Computed values

crystal, space group, theory, volume [Å³/atom], expt.
Hf2TiGeO8, "I-4, tetragonal", r2SCAN+rVV10, 10.4, -
AcGaTeO6, "P312, trigonal", DFT (r2SCAN), 14.0, -
La3Si6N11, "P4bm, tetragonal", DFT (r2SCAN), 12.6, "volume = 12.59 Å³/atom (293 K, diffraction)"
ZnAlAsSe, "Pmm2, orthorhombic", DFT (r2SCAN), 22.8, -
Na2CdSiS4, I-4, DFT (r2SCAN), 24.1, -
BaI2, "P-3m1, trigonal", r2SCAN+rVV10, 51.2, BaI2 (Pnma): volume = 42.18 Å³/atom (diffraction)
K6AuTlSe3, "P6_3mc, hexagonal", r2SCAN+rVV10, 33.4, -
ZnAl2P4, "P2_1/c, monoclinic", DFT (r2SCAN), 20.2, -
BaAg, "Pnma, orthorhombic", DFT (r2SCAN), 36.1, volume = 35.86 Å³/atom (diffraction)
TlCu3Te3, "Immm, orthorhombic", r2SCAN+rVV10, 25.2, -
Hf2CP, "P6_3/mmc, hexagonal", DFT-PBEsol, 14.8, -
Ni3Zn5, "Cmmm, orthorhombic", DFT (r2SCAN), 12.1, -